Compound  Symmetry  System  measured  Theory  V/N [Å^3/atom]
CsRbCd2P2  P4mm  -1.6% biaxial strain in the (001) plane  -  PET-MAD-S 1.6+D3(BJ) (machine-learned potential)  27.4
RbLuTe2  R-3m, no. 166  -  -  AM05  35.2
RuCu3  I4/mmm, no. 139  -  -  PBEsol  12.0
Mo4Al3  I4/mmm, no. 139  -  -  PBEsol  15.1
Si4GeC3  P-43m, no. 215  biaxial ε∥ = -0.8%, (001) plane  -  HSE06  12.5
LaRhBN  P4/nmm  -  -  LDA  13.5
V5Cu  P2/m, no. 10  -  -  r2SCAN  13.0
L12 VCo3  -  -  VCo3 (P6/mmm): volume 11.21 Å³/atom (diffraction)  PBEsol  10.4